Simulation summary

orthorhombic ScTaV2Re2 (Imm2), at 4 GPa / PBEsol / lattice parameter a: 5.051 Å / b lattice parameter: 5.127 Å / c-axis lattice parameter: 7.166 Å / crystallographic density D_x: 12.53 g/cm³ / mean NN distance: 2.674 Å / minimum first-shell distance around Re: 2.538 Å
trigonal HfW2MoN4 (P-3m1) / MACE-MPA-0 (machine-learned potential) / elastic stiffness constant C44: 169.3 GPa / Voigt-Reuss-Hill Poisson ratio ν_VRH: 0.300 / isotropic aggregate V_P: 6.454 km/s / polycrystalline transverse sound velocity: 3.447 km/s / Θ_D (elastic): 522.6 K
tetragonal MnAu2 (I4/mmm) / optB88-vdW / lowest zone-center optical phonon frequency (negative if imaginary): 107.3 cm-1
ordered Zr0.5Ti0.5Se2, isolated sheet, biaxial strain ε_∥ = +1.6% / PBE / strain energy per atom: 4.199 meV per atom / mean normal membrane stress (tension positive): 1.076 N/m
wurtzite AlSb (P63mc), +0.75% biaxial strain in the (0001) plane / optB88-vdW / average volume per atom: 30.6 Å³ per atom [observed: unstrained AlSb (F-43m): volume = 28.86 Å³/atom (diffraction)]
tetragonal Ti2CuAl (P4/mmm), +0.5% equibiaxial strain in (001) / PET-OMAD-S (machine-learned potential) / average volume per atom: 14.8 Å³ per atom
WC-type MoP, -2.4% equibiaxial strain in (0001) / PBEsol / lattice parameter a: 3.131 Å / c-axis lattice parameter: 3.226 Å / crystallographic density D_x: 7.695 g/cm³ / mean NN distance: 2.423 Å / minimum first-shell distance around Mo: 2.423 Å / longest Mo bond length in the first coordination shell: 2.423 Å [observed: unstrained MoP (P-6m2): density = 7.34 g/cm³; unstrained MoP (hP2, P-6m2): a = 3.23 Å]
trigonal W3MoCrN5 (P3m1), uniaxial strain ∥ [0001]: +0.5% / PBEsol / strain averaged over the two transverse directions: -0.127 %
trigonal ZrHf2SSe5 (P3m1), uniaxial strain ∥ [0001]: +1% / r2SCAN+rVV10 / strain averaged over the two transverse directions: -0.051 %
La3TaO7 (Cmmm), +1% biaxial strain in the (001) plane, other dimensions held / HSE06@PBE / theoretical energy band gap: 5.28 eV [observed: unstrained La3TaO7 (orthorhombic weberite, Cmcm): band gap = 4.6 eV]
rhombohedral ordered Ge1.5Si1.5N4 (R3), (0001) biaxial strain, ε_∥ = -3.6%, ε_⊥ = 0 / HSE06@PBE / theoretical energy band gap: 5.05 eV
trigonal Cd6S2Se3Te (P31m) / PBEsol / E_form: -0.54 eV per atom
orthorhombic Be3CdO4 (Amm2), cell parameters taken from Be3ZnO4 / PBE / theoretical direct band gap: 2.535 eV
3R-NbSe2 (R3m), -1.5% equibiaxial strain in (0001) / PBE+D3(BJ) / average volume per atom: 20.3 Å³ per atom [observed: unstrained NbSe2 (R3m): volume = 21.62 Å³/atom (diffraction)]
orthorhombic MnFePtPd (Cmmm) / r2SCAN / density of states N(E) averaged over approximately E_F ± 0.2 eV: 0.692 states/eV per atom / spin polarization near E_F: -60.78 % / largest local spin magnetic moment μ_spin: 3.892 μ_B
orthorhombic GeSi2O6 (C222), uniaxial strain ∥ [001]: +0.8% / PET-OMat-S (machine-learned potential) / strain energy per atom: 0.254 meV per atom / uniaxial tensile stress (negative in compression): 0.666 GPa